Calculated properties

We ran r2SCAN+rVV10 on monoclinic EuI<sub>2</sub> and found that its net magnetization is 2.33 μB/atom.
When CrNiAs in #189 is calculated with DFT (r2SCAN), the net magnetization is 1.05 μB/atom. As measured, it has a net moment of 0.37 μB/atom (at 4.2 K, from magnetisation, by an Arrott plot, on a polycrystal).
When PbThF<sub>6</sub> in #141 is calculated with hybrid DFT (HSE06), the theoretical direct band gap is 6.82 eV.
We ran r2SCAN+U on CsFeMo2O8 (cesium iron molybdenum oxide) in P-3 and found that its ΔH<sub>f</sub> is -2.00 eV atom⁻¹.
When Tl<sub>2</sub>HgSiTe<sub>4</sub> in #121 is calculated with HSEsol, the theoretical direct band gap is 0.92 eV, the theoretical E<sub>g</sub>^SOC is 0.70 eV, the crystal density is 7.78 g/cm^3 and the E<sub>hull</sub> (compound itself excluded from the hull) is -10 meV/atom. Measurements on Tl2HgSiTe4 (I-42m) find a density of 7.687 g/cm³ (tetragonal, X-ray density).
We ran DFT (r2SCAN) on TlInS<sub>2</sub> in #166 and found that its average volume per atom is 24.2 A^3/atom. As measured, it has a volume of 23.39 Å³/atom (diffraction).
When CuNi(TeO3)2 in P21/m is calculated with DFT (r2SCAN), the theoretical band-gap energy is 0.77 eV.
We ran DFT (r2SCAN) on LiSc<sub>3</sub>Al<sub>2</sub> in #129 and found that its net magnetization is 0.04 μB/atom.